DFT results

non-SCC DFTB (tight binding) gives beta-tridymite SiO<sub>2</sub> (-1.2% uniaxial strain along [11-20]) a volume of 16.2 Å³ per atom. Measurements on unstrained SiO2 (P63/mmc) find a volume of 15.23 Å³/atom (diffraction). MACE-MPA-0+D3(BJ) (machine-learned potential) gives hexagonal Y<sub>4</sub>As<sub>2</sub>Se<sub>3</sub> (P-6m2, no. 187) a bulk modulus of 51 GPa. PET-OMAD-S (machine-learned potential) predicts that Pb3SnSeTe3 (P4/mmm) has a bulk modulus of 39 GPa. DFT (PBEsol) gives monoclinic InKH<sub>2</sub>Se<sub>2</sub> (Pm, no. 6) an energy of formation of -0.35 eV per atom. PBE+D3(BJ) gives hexagonal AlBNP (P-6m2, no. 187) (+1.5% biaxial strain in the (0001) plane) a strain normal to the (0001) plane of -0.469 %. MACE-MPA-0 (machine-learned potential) predicts that tetragonal TaNbBa<sub>2</sub>O<sub>6</sub> (P4/mmm, no. 123) has an energy of formation of -2.96 eV per atom. DFT (r2SCAN) gives rhombohedral GaP (R-3m, no. 166) (+1.5% biaxial strain in the (0001) plane) a theoretical smallest direct gap of 1.372 eV. In experiments on unstrained GaP (phase not stated), the smallest direct gap is 2.76 eV (first direct optical transition). PBE+D3(BJ) predicts that trigonal Zr<sub>2</sub>Hf<sub>3</sub>S<sub>10</sub> (P-3m1, no. 164) has a mean electron mass of 0.66 electron masses. DFT (PBEsol) predicts that CuAu-I ordered InGaAs2 (P-4m2) has a volume of 25.4 Å³ per atom. hybrid DFT (HSE06) predicts that rhombohedral InAlSc<sub>8</sub>N<sub>10</sub> (R-3m, no. 166) (at 9 GPa) has a theoretical band gap of 1.10 eV. mBJ gives sidorenkite (MnNa<sub>3</sub>CPO<sub>7</sub>) (+0.8% uniaxial strain along [010]) a net moment of 0.38 μB per atom. DFT (PBE) gives rhombohedral InYN<sub>2</sub> (R-3m, no. 166) (on the lattice of ScInN2) a theoretical smallest direct gap of 2.768 eV. DFT (PBE) gives tetragonal Pb<sub>2</sub>SeS (P4/mmm, no. 123) (+0.8% uniaxial strain along [001]) a theoretical band gap of 0.38 eV. Experiment gives unstrained PbS0.5Se0.5 (alloy, Fm-3m) a band gap of 0.33 eV (300 K). DFT (PBE) predicts that Mg2TiGeO6 (R3) has an energy of formation of -2.46 eV per atom. rev-vdW-DF2 predicts that monoclinic Pb<sub>4</sub>S<sub>2</sub>SeTe (Pm, no. 6) has a hole mass (harmonic mean over directions) of 0.206 m_e. PW91 predicts that tetragonal GaMoAs (I4mm, no. 107) (+0.8% biaxial strain in the (110) plane) has a theoretical band gap of 0.00 eV. DFT (PBEsol) predicts that orthorhombic WNbSi<sub>4</sub> (Amm2, no. 38) (+2.4% biaxial strain in the (010) plane) has a volume of 14.4 Å³ per atom. DFT (PBE) predicts that Sr2ZrHfO6 (P4/mbm) has an energy relative to the I4/m order of 0.141 meV/atom. DFT (PBE) predicts that rhombohedral HgBe<sub>3</sub>S<sub>2</sub>Te<sub>2</sub> (R3m, no. 160) has a volume of 21.5 Å³ per atom. PET-OMat-S (machine-learned potential) predicts that wurtzite AlN (P6<sub>3</sub>mc, no. 186) (-1.5% uniaxial strain along [11-20]) has an energy relative to the unstrained cell of 2.505 meV/atom and a uniaxial stress, positive in tension of -5.048 GPa. DFT (r2SCAN) gives a sheet of WS2 an ionization potential of 5.92 eV. PET-MAD-S 1.6 (machine-learned potential) predicts that tetragonal Li<sub>3</sub>Na<sub>2</sub>F<sub>5</sub> (I4/mmm, no. 139) has a volume of 10.0 Å³ per atom. PET-OMat-S (machine-learned potential) gives calomel (HgCl) (remark: doubtful: it includes the strain energy of another functional's geometry) an energy of formation of -0.66 eV per atom. Experimentally, it has a formation enthalpy of -265.37 kJ/mol for Hg2Cl2 (calomel, 298 K). DFT (PBEsol) gives rhombohedral SnGeSTe (R3m, no. 160) (-3.6% biaxial strain in the (0001) plane) an energy relative to the unstrained cell of 19.65 meV/atom and a mean in-plane stress, positive in tension of -3.351 GPa.